{"compound": "monoclinic SiSSe", "space_group": "Cc", "method": "PET-MAD-S 1.6 (machine-learned potential)", "volume [Å³ per atom]": 24.3}
{"compound": "rhombohedral AlNb2C", "space_group": "R3m", "method": "HSE12", "density of states within about 0.2 eV of the Fermi level [states/eV per atom]": 0.300, "mean Fermi velocity [10⁵ m/s]": 6.376}
{"compound": "tetragonal AlNiCo2", "space_group": "P4/mmm", "system": "uniaxial [110] strain of -3%", "method": "hybrid DFT (HSE06)", "volume [Å³ per atom]": 11.5}
{"compound": "cubic CdPd7", "space_group": "Fm-3m", "system": "+2.4% strain along [110], no Poisson relaxation", "method": "DFT (r2SCAN)", "mean distance to the nearest neighbour [Å]": 2.790, "shortest distance from Pd to its first shell of neighbours [Å]": 2.790, "longest distance from Pd to its first shell of neighbours [Å]": 2.857}
{"compound": "MgHgO2", "space_group": "R-3m", "method": "WC", "remark": "without LO-TO splitting", "highest zone-center phonon frequency [cm⁻¹]": 655}
{"compound": "tetragonal Zn3IrLa4", "space_group": "P4/mmm", "method": "hybrid DFT (HSE06)", "elastic constant C33 [GPa]": 87.56, "elastic constant C44 [GPa]": 21.96, "Poisson's ratio (Hill average)": 0.316, "longitudinal speed of sound in a polycrystal [km/s]": 3.470, "transverse speed of sound in a polycrystal [km/s]": 1.799, "elastic Debye temperature [K]": 203.1}
{"compound": "monoclinic Au5Ta", "space_group": "C2/m", "method": "DFT (PBEsol)", "density of states within about 0.2 eV of the Fermi level [states/eV per atom]": 0.449}
{"compound": "CsRbLi4F6", "space_group": "Cmmm", "method": "DFT (PBEsol)", "calculated band gap [eV]": 6.97}
{"compound": "2H-silver", "system": "+2.25% shear, axes [0001] and [11-20]", "method": "SCC-DFTB (tight binding)", "remark": "without LO-TO splitting", "highest zone-center phonon frequency [cm⁻¹]": 108}
{"compound": "AsSb3Se2Te4", "space_group": "R3m", "method": "r2SCAN+D3(BJ)", "calculated smallest direct gap [eV]": 0.254}
{"compound": "monoclinic TlK2RbBr4", "space_group": "P2/m", "system": "(001) biaxial strain, ε = +2.4%", "method": "DFT (PBEsol)", "volume [Å³ per atom]": 37.0}
{"compound": "monoclinic zirconium monogermanide (ZrGe)", "space_group": "P21/m", "method": "DFT (PBEsol)", "density of states within about 0.4 eV of the Fermi level [states/eV per atom]": 0.371}
{"compound": "triclinic CdZn3Be2Te6", "space_group": "P1", "method": "HISS", "longitudinal speed of sound in a polycrystal [km/s]": 4.058, "transverse speed of sound in a polycrystal [km/s]": 2.276, "elastic Debye temperature [K]": 250.9}
{"compound": "tetragonal zinc orthostannate (Zn2SnO4)", "space_group": "I-42m", "method": "DFT (r2SCAN)", "calculated smallest direct gap [eV]": 1.530}
{"compound": "CaCu4Bi2", "space_group": "R-3m", "method": "DFT (r2SCAN)", "density [g/cm³]": 8.663, "mean distance to the nearest neighbour [Å]": 2.674, "lattice constant a [Å]": 4.379, "lattice constant c [Å]": 24.67, "mean distance from the Bi site to its 4 nearest neighbours [Å]": 2.696}
{"compound": "alpha-germanium", "system": "under 1 GPa", "method": "GFN1-xTB (tight binding)", "volume [Å³ per atom]": 24.1, "experiment": "Ge (Fd-3m) at ambient pressure: volume = 22.63 Å³/atom (298 K, diffraction)"}
{"compound": "cubic Cd7MgC4", "space_group": "P-43m", "method": "DFT (PBEsol)", "calculated band gap [eV]": 0.00}
{"compound": "trigonal Zn2KRbP2", "space_group": "P-3m1", "method": "PET-OMAD-S (machine-learned potential)", "remark": "without LO-TO splitting", "highest zone-center phonon frequency [cm⁻¹]": 319}
{"compound": "tetragonal Au3Sc2Y", "space_group": "P4/mmm", "method": "rev-vdW-DF2", "volume [Å³ per atom]": 20.4}
{"compound": "tetragonal SnSiO4", "space_group": "I41/a", "method": "hybrid DFT (HSE06)", "calculated band gap [eV]": 3.95}
{"compound": "tetragonal ZnMgLi2As2", "space_group": "P-4m2", "method": "PET-OMAD-S (machine-learned potential)", "shear modulus (Hill average) [GPa]": 17.20, "Young's modulus (Hill average) [GPa]": 45.01, "elastic constant C11 [GPa]": 96.00, "elastic constant C12 [GPa]": 10.30, "elastic constant C13 [GPa]": 15.26, "elastic constant C33 [GPa]": 78.84}
{"compound": "monoclinic Y4S2TeSeH4", "space_group": "C2/m", "method": "optB88-vdW", "remark": "doubtful: it includes the strain energy of another functional's geometry", "formation energy [eV per atom]": -1.55}
{"compound": "cubic NaKRbAs", "space_group": "F-43m", "method": "DFT (PBEsol)", "remark": "without LO-TO splitting", "highest zone-center phonon frequency [cm⁻¹]": 140}
{"compound": "hexagonal SnLu4C2Sb", "space_group": "P-6m2", "method": "AM05", "formation energy [eV per atom]": -0.66}